1. PtPd2Se6 (C2/m): r2SCAN-L (remark: doubtful: it includes the strain energy of another functional's geometry) enthalpy of formation -0.32 eV atom⁻¹
2. Ti5Au7 (C2/m): MACE-MPA-0 (machine-learned potential) enthalpy of formation -0.35 eV atom⁻¹
3. In7P3AsSb3 (Imm2): PET-OMAD-S (machine-learned potential) enthalpy of formation 0.02 eV atom⁻¹
4. C16H22Br6F2As2Sn (P-1): HSE06+D3(BJ) enthalpy of formation -0.28 eV atom⁻¹
5. InGaAl5As7 (R3m): r2SCAN+SOC (remark: doubtful: it includes the strain energy of another functional's geometry) enthalpy of formation -0.56 eV atom⁻¹
6. TiAu6In (C2/m): PET-OMAD-S (machine-learned potential) enthalpy of formation -0.23 eV atom⁻¹
7. MgZn5S4Te2 (R3): r²SCAN enthalpy of formation -0.91 eV atom⁻¹
8. MnPtS2 (R-3m), ferromagnetic order: RPA@PBEsol (remark: doubtful: it includes the strain energy of another functional's geometry) enthalpy of formation -0.46 eV atom⁻¹
9. Ca3HfTiO7 (I4mm): r²SCAN enthalpy of formation -3.45 eV atom⁻¹
10. SrYAuS3 (C2/m): MACE-MPA-0+D3(BJ) (machine-learned potential) enthalpy of formation -1.68 eV atom⁻¹
11. Cd2Hg2SeTe3 (P3m1): MACE-MPA-0 (machine-learned potential) enthalpy of formation -0.34 eV atom⁻¹
12. Pb3Hg2S5 (R3m): LDA (remark: doubtful: it includes the strain energy of another functional's geometry) enthalpy of formation -0.48 eV atom⁻¹
13. Fe3Ni7 (C2/m): r2SCAN+rVV10 (remark: doubtful: it includes the strain energy of another functional's geometry) enthalpy of formation -0.11 eV atom⁻¹
14. Sn3SeSTe (C2/c): SCAN (remark: doubtful: it includes the strain energy of another functional's geometry) enthalpy of formation -0.27 eV atom⁻¹
15. LuTi2Ir2 (I4/mmm): r²SCAN enthalpy of formation -0.89 eV atom⁻¹
16. MnGa6 (Cmcm): mBEEF (remark: doubtful: it includes the strain energy of another functional's geometry) enthalpy of formation 0.02 eV atom⁻¹
17. CsBaAs (P-62m): SevenNet-0 (machine-learned potential) enthalpy of formation -0.57 eV atom⁻¹
18. Mg2Cd2S2TeSe (Pm): GGA-PBEsol enthalpy of formation -0.86 eV atom⁻¹
19. Sn4ZrSTe9 (Cm): rVV10 enthalpy of formation -0.28 eV atom⁻¹
20. CsSnPBr6 (P312): HSE enthalpy of formation -0.83 eV atom⁻¹
21. GaAl3BAs5 (R3m), R3m-ordered, unlike-pair fraction 7%: HSE enthalpy of formation -0.36 eV atom⁻¹
22. UNi2 (Cmcm): r²SCAN (remark: doubtful: it includes the strain energy of another functional's geometry) enthalpy of formation -0.10 eV atom⁻¹ [experiment: UNi2 (P63/mmc): formation enthalpy -113.7 kJ/mol (295 K, solution calorimetry in liquid aluminium)]
23. ZrTiFe2Ir2Ga2 (P-4m2): HSE (remark: doubtful: it includes the strain energy of another functional's geometry) enthalpy of formation -0.56 eV atom⁻¹
24. AgAuCu3In (P3m1): HSE enthalpy of formation -0.06 eV atom⁻¹
25. ZnCoO2 (Pmmm): AM05 (remark: doubtful: it includes the strain energy of another functional's geometry) enthalpy of formation -0.93 eV atom⁻¹
26. alpha-ThSi2-type LaSi2 (I41/amd): GGA-PBEsol enthalpy of formation -0.73 eV atom⁻¹ [experiment: formation enthalpy -44.4 kcal/mol (298 K)]
27. FeNiSb (P-62m): MACE-MPA-0 (machine-learned potential) (remark: not the ground state) enthalpy of formation 0.10 eV atom⁻¹
28. IrNiAg3Ru2 (Cm): r²SCAN enthalpy of formation 0.47 eV atom⁻¹
29. C9H14I6N2O4 (P21): rVV10 enthalpy of formation -0.35 eV atom⁻¹
30. Hf4NbN4 (I4/m): PET-MAD-S 1.6 (machine-learned potential) enthalpy of formation -1.68 eV atom⁻¹
31. RbFeSe2 (C2/c): GGA-PBEsol enthalpy of formation -0.71 eV atom⁻¹
32. Hf2GaN (P63/mmc): PET-OMat-S (machine-learned potential) enthalpy of formation -1.15 eV atom⁻¹